How well do first-principles methods describe EuCl3·6H2O (P2/c)?

Density. Calculations give 2.51 g/cm³ with r2SCAN+rVV10. Measurements give 2.418 g/cm³ (Berman torsion balance).

Volume. Calculations give 11.01 Å³/atom with r2SCAN+rVV10. Experiment gives 11.33 Å³/atom (293 K, diffraction) and 11.35 Å³/atom (diffraction).

Formation energy. Calculations give -1.335 eV/atom with r2SCAN+rVV10. Measurements give -2789 kJ/mol for EuH12Cl3O6, or -1.314 eV per atom (formation enthalpy, at 298 K) and -2785 kJ/mol for EuCl3(H2O)6, or -1.312 eV/atom (formation enthalpy, 298 K).